{"compound": "FeTiAs", "space_group": "#189", "method": "r²SCAN", "modulus of rigidity [GPa]": 86.9, "modulus of elasticity [GPa]": 219, "Poisson coefficient": 0.26, "density [g cm⁻³]": 7.11, "bulk modulus −V(∂P/∂V) [GPa]": 154, "universal elastic anisotropy index": 0.19}
{"compound": "iron(II) sulfide (FeS)", "space_group": "#67", "method": "r²SCAN+rVV10", "modulus of rigidity [GPa]": 22.1, "modulus of elasticity [GPa]": 54.1, "Poisson coefficient": 0.22, "density [g cm⁻³]": 3.98, "bulk modulus −V(∂P/∂V) [GPa]": 26.4, "universal elastic anisotropy index": 2.7, "experiment": "FeS (P-62c): bulk modulus 73 GPa (300 K, compression data); FeS (troilite, P-62c): density 4.83 g/cm³ (298 K, X-ray cell volume)"}
{"compound": "RhMnO4", "space_group": "#14", "method": "r²SCAN+U", "modulus of rigidity [GPa]": 107, "modulus of elasticity [GPa]": 280, "Poisson coefficient": 0.30, "density [g cm⁻³]": 6.24, "bulk modulus −V(∂P/∂V) [GPa]": 232, "universal elastic anisotropy index": 3.0}
{"compound": "Gd2Ge2O7", "space_group": "P1", "method": "r²SCAN", "modulus of rigidity [GPa]": 43.1, "modulus of elasticity [GPa]": 116, "Poisson coefficient": 0.35, "density [g cm⁻³]": 6.61, "bulk modulus −V(∂P/∂V) [GPa]": 124, "universal elastic anisotropy index": 1.4, "experiment": "Gd2Ge2O7 (phase not stated): density 6.7 g/cm³"}